When cubic CaTiO3 [Pm-3m] is calculated with HSE06 hybrid DFT, the calculated bandgap energy is 3.3 eV. Measurements on CaTiO3 (Pnma) find a band gap of 3.2 eV (powder, 295 K, UV-vis absorption). We ran DFT (PBEsol) on FeLi$_{3}$N$_{2}$ [Ibam] (under 4 GPa) and found that its calculated bandgap energy is 0.0 eV. When AgCsP$_{2}$S$_{6}$ [Imm2] is calculated with HSE06 hybrid DFT, the calculated bandgap energy is 2.0 eV. When cubic BaTiO3 [Pm-3m] (-0.75% biaxial strain in the (110) plane) is calculated with HSE06 hybrid DFT, the calculated bandgap energy is 3.0 eV. In experiments on unstrained BaTiO3 (Pm-3m), the band gap is 3.41 eV (thermal gap from high-temperature equilibrium conductivity (above 600 C), conductivity minimum vs PO2). When a 2D sheet of BiSbSe$_{3}$ is calculated with r2SCAN+D3(BJ), the calculated bandgap energy is 0.9 eV. We ran HSE06@PBE on PbAs2S4 [Pnma] (at 6 GPa) and found that its calculated bandgap energy is 1.0 eV. When ordered InP$_{0.2}$As$_{0.8}$ [Cm] ((001)-plane biaxial strain: -3%) is calculated with HSEsol, the calculated bandgap energy is 0.5 eV. We ran r2SCAN0 on GeO2 [Pccn] and found that its calculated bandgap energy is 6.5 eV. Experiment gives GeO2 (rutile, P42/mnm) a band gap of 4.68 eV. We ran r2SCAN+D3(BJ) on ordered SnSe$_{1.25}$S$_{0.75}$ [Cm] and found that its calculated bandgap energy is 0.7 eV. We ran PBE0 on TaGaC$_{2}$ [P6$_{3}$mc] and found that its calculated bandgap energy is 1.8 eV. When KCsGe$_{2}$Br$_{6}$ [Pm] (-1% axial strain in the [100] direction) is calculated with HSE06@PBE, the calculated bandgap energy is 3.9 eV. When FeGe$_{2}$ [Fmmm] is calculated with DFT (PBE), the calculated bandgap energy is 0.0 eV. As measured, FeGe2 (I4/mcm) has a band gap of 0 eV (metallic, no gap).